DFT results

Al4As3Sb (Pmm2), -0.5% biaxial strain in the (001) plane by LDA → calculated band gap 0.73 eV
ZrTa5C6 (P-3m1) by r2SCAN → phonon-limited resistivity at 300 K 25.1 μΩ cm
thortveitite-type cobalt pyroarsenate, at 15 GPa by PBEsol → volume 10.5 Å³/atom; vs expt.: Co2As2O7 (P-1) at ambient pressure: volume 11.81 Å³/atom (295 K, diffraction)
wulfenite (lead(II) molybdate) by PBEsol0+SOC → calculated band gap 4.24 eV
Ba2LaNbO6 (R-3) by mBEEF → formation energy -3.34 eV/atom
TlScF6 (R-3), at 5 GPa by HSE06+BSE → binding energy of the lowest direct exciton 1.509 eV, energy of the lowest bright exciton 4.947 eV, refractive index at 589 nm with excitons 1.714
RbCd4P2Bi (R-3m) by MACE-MPA-0 (machine-learned potential) → bulk modulus 33 GPa
Zn3CdO4 (Pm-3m) by HSE06 → calculated band gap 1.05 eV; vs expt.: Zn3CdO4 (alloy, P63mc): band gap 2.46 eV (film, near-band-edge luminescence)
Ti3FeRh2 (P4/mmm) by PBEsol → formation energy -0.66 eV/atom
PbZn3Se4 (P-43m) by PBEsol → formation energy -0.47 eV/atom
Heusler MgNi2In (Fm-3m) by vdW-DF → density of states within about 0.2 eV of the Fermi level 0.633 states/eV per atom, mean Fermi velocity 5.498 10⁵ m/s
Ca3AlGa2Si2TaO14 (C2) by PBEsol → transverse speed of sound in a polycrystal 2.946 km/s, elastic Debye temperature 429.0 K
Sr2HfO4 (Pbam), +1.5% biaxial strain in the (001) plane by HSE06 → lattice constant a 6.125 Å, lattice constant b 10.42 Å, lattice constant c 3.328 Å, density 6.530 g/cm³, mean distance to the nearest neighbour 2.219 Å, shortest distance from O to its first shell of neighbours 2.073 Å
BaCu2Al (R-3m), +2.25% uniaxial strain along [0001] by HSEsol → calculated band gap 0.00 eV
Li7O2I3 (I4/mmm) by PBEsol → static dielectric constant 11.4
Pt3Ni2Ag (P4/mmm) by r2SCAN → density of states within about 0.2 eV of the Fermi level 0.811 states/eV per atom, spin polarisation near the Fermi level -57.33 %, largest spin moment on one atom 1.023 μB